First-principles data

## BaInNb2N5 (space group P212121)
r2SCAN results
cell volume per atom: 18 Å³/atom

## Fe4SnSe3S2 (space group I4/mmm)
r2SCAN+rVV10 results
cell volume per atom: 21 Å³/atom

## Mn2FeWO6 (space group P1)
r2SCAN+U results
cell volume per atom: 11 Å³/atom

## SnGe5Si (space group P-1)
r2SCAN results
cell volume per atom: 24 Å³/atom

## Ga5Ge2 (space group C2/m)
r2SCAN results
cell volume per atom: 23 Å³/atom

## FeVF7 (space group Imma)
r2SCAN+U results
cell volume per atom: 14 Å³/atom

## P2S5 (space group Fdd2)
r2SCAN+rVV10 results
cell volume per atom: 25 Å³/atom

## LiBeN (space group F-43m)
r2SCAN results
cell volume per atom: 7 Å³/atom
lab value: LiBeN (P21/c): volume = 8.58 Å³/atom (diffraction)